Computed values

* antiperovskite Cr3AsN: DFT (r2SCAN) volume 12 Å³ per atom [observed: volume = 11.59 Å³/atom (diffraction)]
* BiInSe3 [P21/m]: r²SCAN+rVV10 volume 28 Å³ per atom
* LaNi2H6 [P6/mmm]: DFT (r2SCAN) volume 8 Å³ per atom
* GaOF [Pnma]: DFT (r2SCAN) volume 11 Å³ per atom
* BaFe2(P2O7)2 [P-1]: r²SCAN+U volume 14 Å³ per atom [observed: volume = 13.36 Å³/atom (295 K, diffraction)]
* Na8Al6Si6O25 [P23]: hybrid DFT (HSE06) volume 16 Å³ per atom
* ErNiO3 [Pnma]: DFT (r2SCAN) volume 10 Å³ per atom [observed: ErNiO3 (P21/c): volume = 10.52 Å³/atom (diffraction)]
* NbPS [Immm]: DFT (r2SCAN) volume 16 Å³ per atom [observed: volume = 16.08 Å³/atom (diffraction)]
* Sc3Co8Sn [P3m1]: DFT (r2SCAN) volume 14 Å³ per atom
* Fe2Ni3 [P4/mmm]: DFT (r2SCAN) volume 11 Å³ per atom
* PdBi [P63/mmc]: DFT (r2SCAN) volume 23 Å³ per atom [observed: volume = 22.04 Å³/atom (diffraction)]
* Co3Ga2 [P4/mmm]: r²SCAN+rVV10 volume 11 Å³ per atom
* AlCrF6 [Fm-3m]: r²SCAN+U volume 13 Å³ per atom
* magnesium orthovanadate [Cmce]: r²SCAN+rVV10 volume 11 Å³ per atom
* MgTiRh [P4/nmm]: DFT (r2SCAN) volume 16 Å³ per atom
* CaMg3Si4O12 [C2]: DFT (r2SCAN) volume 11 Å³ per atom